According to DFT (r2SCAN), ScSH (space group P-6m2) has an a-axis lattice constant of 3.505 angstrom, a cell length c of 3.528 angstrom, a calculated density of 3.452 g/cm³ and a mean nearest-neighbour distance of 2.244 angstrom.
According to AM05+SOC, PbMg2H6 (space group P4/mmm, #123) has a V/N of 12.7 A^3/atom.
According to DFT-PBEsol, V2MoO8 (space group Cmm2, #35) (+1% biaxial strain in the (001) plane) has a V/N of 13.0 A^3/atom. In experiments on unstrained V2MoO8 (Cmm2), the volume is 13.18 Å³/atom (diffraction).
According to rVV10, Zr2Sn2PtS10 (space group P-3m1, #164) has a lowest zone-centre optic mode frequency (negative when imaginary) of 15.66 1/cm.
At the GFN1-xTB (tight binding) level, GaAl5SbAs5 (space group P3m1) (-4.5% biaxial strain in the (0001) plane, other dimensions held) (remark: without LO-TO splitting) shows an ω_max(Γ) of 471 1/cm.
At the DFT-PBEsol level, Na2CuSnCl6 (space group R3, #146) shows a density of electronic states g(E) within roughly 0.2 eV on either side of the Fermi level of 0.187 states/eV per atom, a shear modulus (VRH average) of 11.34 GPa, an isotropic Young's modulus in the Voigt–Reuss–Hill (VRH) scheme of 30.65 GPa, an elastic tensor component C11 of 49.63 GPa, an elastic tensor component C12 of 26.64 GPa and an elastic tensor component C13 of 26.61 GPa.
At the hybrid DFT (HSE06) level, molybdenum phosphide (space group P-6m2, #187) (+3% biaxial strain in the (11-20) plane, other dimensions held) shows a density of electronic states g(E) within roughly 0.2 eV on either side of the Fermi level of 0.308 states/eV per atom, a mean Fermi velocity ⟨vF⟩ of 7.493 10⁵ m/s, an energy relative to the unstrained structure of 47.62 meV per atom and an average in-plane stress (σxx + σyy)/2 (tensile > 0) of 16.84 GPa.
At the AM05 level, LaYPdZn (space group F-43m, #216) shows a density of electronic states g(E) within roughly 0.2 eV on either side of the Fermi level of 0.728 states/eV per atom and a mean Fermi velocity ⟨vF⟩ of 3.787 10⁵ m/s.
At the optB86b-vdW level, molybdenum monoarsenide (space group P-6m2, #187) shows a V/N of 16.2 A^3/atom.
According to DFT-PBEsol, WTaNbRu3 (space group P4mm, #99) has a V/N of 15.3 A^3/atom.
According to DFT-PBEsol, Ca4H3F5 (space group P-43m) has an average electron effective mass of 1.50 m₀.
According to DFT-PBEsol, BaScPd2Ga2 (space group P-3m1, #164) has a density of electronic states g(E) within roughly 0.2 eV on either side of the Fermi level of 0.720 states/eV per atom, a shear modulus (VRH average) of 17.38 GPa, an isotropic Young's modulus in the Voigt–Reuss–Hill (VRH) scheme of 48.10 GPa, an elastic tensor component C11 of 127.3 GPa, an elastic tensor component C12 of 75.28 GPa and an elastic tensor component C13 of 41.92 GPa.
At the BEEF-vdW level, ordered MoGe0.5Si1.5 (space group P4mm, #99) shows a ΔEf of -0.36 eV per atom.
According to PET-OMAD-S (machine-learned potential), PdZn7 (space group Fm-3m) has a shear modulus (VRH average) of 21.24 GPa, an isotropic Young's modulus in the Voigt–Reuss–Hill (VRH) scheme of 59.67 GPa, an elastic tensor component C11 of 117.6 GPa, an elastic tensor component C12 of 97.62 GPa, an elastic tensor component C44 of 35.05 GPa and a Voigt-Reuss-Hill Poisson ratio ν_VRH of 0.405.
At the DFT-PBEsol level, Mg5PdSn (space group P4/mmm, #123) (remark: without LO-TO splitting) shows an ω_max(Γ) of 292 1/cm.
At the hybrid DFT (HSE06) level, SrYO4 (space group Cm) (remark: doubtful: a missing or small moment may come from starting with too little spin, or none; without LO-TO splitting) shows an ω_max(Γ) of 1225 1/cm.
At the DFT (r2SCAN) level, GaAlNP (space group R3m, #160) (at 6 GPa) shows a lowest zone-centre optic mode frequency (negative when imaginary) of 110.2 1/cm.
At the HISS level, MgSc2SiN4 (space group I-42m, #121) (on the lattice of MgGa2SiN4) shows a calculated energy band gap of 4.10 eV.
At the DFT-PBEsol level, PtNi3O6 (space group R3) shows a net magnetic moment μ of 0.00 μB/atom.
According to MACE-MPA-0 (machine-learned potential), Sr2Au2AsPO8 (space group Amm2, #38) has a B0 of 87 GPa.
According to optB86b-vdW, TiNb2AlC3 (space group R3m, #160) has a density of electronic states g(E) within roughly 0.2 eV on either side of the Fermi level of 0.631 states/eV per atom.
According to DFT (r2SCAN), Mg2In3GaO8 (space group R-3m) (-3.6% biaxial strain in the (11-20) plane) has an a-axis lattice constant of 6.138 angstrom, a cell length c of 14.57 angstrom, a calculated density of 5.993 g/cm³, a mean nearest-neighbour distance of 2.012 angstrom, a shortest O–X distance (X in the first shell) of 1.919 angstrom and a first-shell O bond distance (max.) of 2.170 angstrom.
According to optB88-vdW, ordered Mg0.2Hg0.4Zn0.4Se (space group I-4m2, #119) has a calculated energy band gap of 0.15 eV.
At the DFT-PBEsol level, Sr2OTe (space group P4/nmm) shows a calculated minimum direct band gap of 1.813 eV.
At the DFT-PBEsol level, CsMgN3O6 (space group R3, #146) shows a static k value of 6.7.
At the rVV10 level, ordered PtS0.75Se1.25 (space group P3m1, #156) (+3% biaxial strain in the (0001) plane) shows a lowest zone-centre optic mode frequency (negative when imaginary) of 26.66 1/cm.
According to HSE06+D3(BJ), Ti2Sn3S4Se6 (space group P3m1, #156) has a calculated minimum direct band gap of 0.353 eV and a harmonic average of the effective mass of holes over crystal directions of 0.196 m₀.
According to DFT (r2SCAN), Li2BaTiO4 (space group I-42m, #121) (remark: doubtful) has an average electron effective mass of 2.01 m₀.
At the optB88-vdW level, Zr4AuIn3 (space group P4/mmm, #123) shows a V/N of 21.4 A^3/atom.
At the LAK level, Mg3NSb (space group Pm-3m, #221) (-0.8% biaxial strain in the (001) plane) shows a V/N of 16.3 A^3/atom.
According to DFT (LDA), CaNi4O8 (space group R-3m) has a net magnetic moment μ of 0.13 μB/atom.
At the hybrid DFT (HSE06) level, Cd3STe2 (space group P6_3mc, #186) (remark: doubtful: it includes the strain energy of another functional's geometry) shows a ΔEf of -0.62 eV per atom.